cubic BaPtP (P2₁3), substitutional potassium on the barium site (K(Ba)), site fraction 1/8 by r2SCAN -> density of states within about 0.4 eV of the Fermi level 0.367 states/eV per atom
tetragonal FeSe (P4/nmm) by LDA (remark: doubtful) -> density of states within about 0.2 eV of the Fermi level 0.732 states/eV per atom, mean Fermi velocity 2.523 10⁵ m/s
Fe2PtPd (Pmmm), (110) surface, 4.3 Å film by PBEsol -> mean distance to the nearest neighbour 2.504 Å, distance between the film's outermost nuclei 2.281 Å, shortest distance between two atoms 2.459 Å
Ba3SiO5 (I4/mcm) by PBE -> volume 17.6 Å³/atom [experiment: volume 16.62 Å³/atom (diffraction)]
trigonal HfTiSe₂Te₂ (P3m1), neutral selenium monovacancy (V(Se)) (next to 3 Hf), relative to the pure elements, supercell of 24 atoms by PBE+D3(BJ) -> formation energy 3.92 eV
rhombohedral ordered Mg₀.₂Zn₀.₈O (R3m) by PBE -> bulk modulus 126 GPa
cubic NbCoPb (F4̄3m) by PBEsol (remark: doubtful) -> formation energy 0.00 eV/atom
K5Cl3Br2 (C2/m), S substituting for Cl (site 2 of 2), 16.7% S by PBE -> lattice constant a 15.10 Å, lattice constant b 4.647 Å, lattice constant c 11.39 Å, mean distance from the doped site to its 6 nearest neighbours 3.278 Å, change in volume per atom 0.809 %
hexagonal Hf₂ZrW₃N₆ (P6̄), neutral tungsten monovacancy (V(W)) (6-fold site), relative to the pure elements, supercell of 36 atoms by PET-OMat-S (machine-learned potential) -> formation energy 1.52 eV
orthorhombic Au₂In₂SnSb (Pmm2), substitutional silver on the indium site (Ag(In)) (site 1 of 4), site fraction 1/8 by LAK -> density of states within about 0.4 eV of the Fermi level 0.324 states/eV per atom
trigonal ordered Cd₀.₅Zn₀.₅S (P3m1), (112̄0) facet, 7.9 Å thick film by PBEsol -> calculated smallest direct gap 2.156 eV
cubic MnPtSb (F4̄3m), (110) facet, 8.8 Å thick film by LDA -> surface energy 1.42 J/m2